DFT results

Crystal, Space group, System, Method, Remark, Highest zone-center phonon [cm-1], measured
B8 BaO, -, -1% biaxial strain in the (10-10) plane, vdW-DF2, without LO-TO splitting, 412, unstrained BaO (Fm-3m): highest zone-centre phonon = 146 cm⁻¹ (infrared TO mode)
PdPtZn8, P4/m, -, PBEsol, without LO-TO splitting, 205, -
PtSe8SnZr2, P3m1, +3% biaxial strain in the (0001) plane, rVV10, without LO-TO splitting, 224, -
As2Cd, I4_122, -1.6% uniaxial strain along [110], r2SCAN, without LO-TO splitting, 257, -
zinc-blende AlP, -, +2.4% uniaxial strain along [111], LDA, without LO-TO splitting, 435, "unstrained AlP (zincblende, F-43m): zone-centre TO phonon = 54.5 meV, or 440 cm⁻¹"
HfO4Sn, Cmmm, -, r2SCAN, without LO-TO splitting, 785, -
ScInGa2N4, P3m1, -, PBEsol, without LO-TO splitting, 678, -
VMoF6, R-3, +2.25% uniaxial strain along [11-20], MACE-MPA-0 (machine-learned potential), without LO-TO splitting, 539, -